Q: What does DD-r²SCANH give for beta-TeO2 in Pbca, orthorhombic (uniaxially strained by +1.6% along [001], zero transverse strain)?
A: The calculated lowest direct band-gap energy E_dir is 4.177 eV.
In the lab, unstrained TeO2 (Pbca) shows an optical gap of 3.7 eV (optical absorption).

Q: What does r²SCAN+D3(BJ) give for BrI in Cmcm, orthorhombic (Cmc21 symmetry before relaxation)?
A: The total energy with respect to the Cmcm structure is -0.05 meV per atom.

Q: What does rVV10 give for Na2OsCl6 in R-3 (-0.5% biaxial strain in the (0001) plane)?
A: The maximum site-projected spin moment is 1.269 Bohr magnetons, the E(ε) − E(0) is 0.161 meV per atom and the ⟨σ∥⟩ (tension positive) is -0.237 GPa.

Q: What does r²SCAN+D3(BJ) give for YInCl6 in C2?
A: The lattice constant a is 6.621 Å, the unit-cell edge length b is 11.45 Å, the c-axis lattice parameter is 6.318 Å, the theoretical density is 3.080 g/cm^3 and the ⟨dNN⟩ is 2.546 Å.

Q: What does r2SCAN give for Ta8W in I4/mmm, tetragonal?
A: The lattice constant a is 9.892 Å, the c-axis lattice parameter is 3.281 Å, the theoretical density is 16.88 g/cm^3, the ⟨dNN⟩ is 2.822 Å, the shortest Ta nearest-neighbour distance is 2.810 Å and the maximum distance from Ta to its first-shell neighbors is 3.332 Å.

Q: What does r²SCAN+rVV10 give for FeCo3Ru4Ni6 in Pm, monoclinic?
A: The mean atomic volume is 11.7 Å³/atom.

Q: What does LDA give for C8H5ClN4 in P-1, triclinic?
A: The calculated energy gap is 2.41 eV.

Task: estimate the PBE0 result for CdZn3O4 in P-4m2 (-1.5% biaxial strain in the (001) plane).
Answer: onset of the high-absorption region (α ≥ 10/μm) 2.670 eV, R(589 nm) 12.78 %, index of refraction at 589 nm 2.113, 589 nm extinction coefficient 0.000, index of refraction at 193 nm 1.843 and 193 nm extinction coefficient 0.390

Q: What does r2SCAN give for Ba2SnO2S2 in P21/m?
A: The onset of the high-absorption region (α ≥ 10/μm) is 3.730 eV, the R(589 nm) is 14.82 %, the index of refraction at 589 nm is 2.252, the 589 nm extinction coefficient is 0.000, the index of refraction at 193 nm is 2.226 and the 193 nm extinction coefficient is 1.469.

Task: estimate the r2SCAN result for UGe2 in Cmmm, orthorhombic (+4.5% (100) biaxial strain, out-of-plane dimension fixed).
Answer: average DOS within approximately ±0.2 eV of the Fermi level 0.979 states/eV per atom, spin polarisation in the vicinity of the Fermi level 45.78 % and maximum site-projected spin moment 2.205 Bohr magnetons
In the lab, unstrained UGe2 (orthorhombic, Cmmm) shows an ordered moment of 1.48 μB (for U).

Q: What does MS1 give for Zn2SnSe4 in I-42m?
A: The E_f is -0.52 eV/atom.

Q: What does LDA give for LaFe2Pb in P63/mmc, hexagonal?
A: The total magnetic moment per atom is 0.77 μB per atom.